First-principles data

Experiment gives unstrained Si3N4 (P63/m) a volume of 10.40 Å³/atom (295 K, diffraction).
Q: What does PBEsol give for β-trisilicon tetranitride (uniaxial [0001] strain of +3%)?
A: The cell volume per atom is 10.7 Å³ per atom.